Eu2CdAs2 (Cmc21): calculated and measured properties

### Volume
| source | value | notes |
|---|---|---|
| r2SCAN+rVV10 | 26.63 Å³/atom | calculated |
| PBE+U | 28.69 Å³/atom | calculated |
| r2SCAN | 27.28 Å³/atom | calculated |
| measured | 28.06 Å³/atom | 150 K, diffraction |